orthorhombic Rh2Mg2LiSb (No. 38) by r²SCAN → density 6.51 g cm⁻³, formation energy with respect to competing phases 194 meV per atom, energy of cohesion 3.53 eV per atom, density of states at the Fermi level 0.41 per eV per atom
cubic Pd3FeH (No. 221) by r²SCAN → net magnetization 0.00 Bohr magnetons per atom
tetragonal RuCrSr2O6 (No. 87), double counting: following, kelvin: 600 by PBEsol+DMFT at 600 K, paramagnetic → Eg (DMFT, paramagnetic) 1.3 eV, maximum persistent local magnetic moment along one axis in the paramagnetic state (DMFT) 2.8 μB, largest DMFT instantaneous local moment m_inst along the spin quantisation axis 3.01 μB
Li2WS4 (I-4) by r²SCAN → net magnetization 0.00 Bohr magnetons per atom
cubic AlLiKRbF6 (No. 216) by HSE06 → calculated direct gap Eg^dir 10.06 eV
tetragonal Heusler SnFeRh2 by GGA-PBE → density 10.36 g cm⁻³, formation energy with respect to competing phases -25 meV per atom, energy of cohesion 5.17 eV per atom, density of states at the Fermi level 0.58 per eV per atom
Cs5Rb3Eu4Cl16 (Pmc21) by r²SCAN+rVV10 (remark: the magnetic order is undecided) → largest atom-resolved magnetic moment 6.84 μB, magnetic polarization J 0.32 T
tetragonal Tc2LaKO6 (No. 123) by r²SCAN → calculated direct gap Eg^dir 1.71 eV
V(OH)2 (P-3m1) by r²SCAN+U+rVV10 → cell volume per atom 8.2 Å³/atom
tetragonal HgAg2I4 (No. 82) by HSE06 → calculated band gap 2.23 eV [experimental value: HgAg2I4 (I-4): band gap 2.45 eV (nanostructure, diffuse reflectance)]
tetragonal InCu2TlSe4 (No. 82) by r²SCAN+rVV10 → net magnetization 0.00 Bohr magnetons per atom
BiCd2VO6 (Cmc21) by r²SCAN+rVV10 → shear elastic modulus 32 GPa, Young's modulus E 88 GPa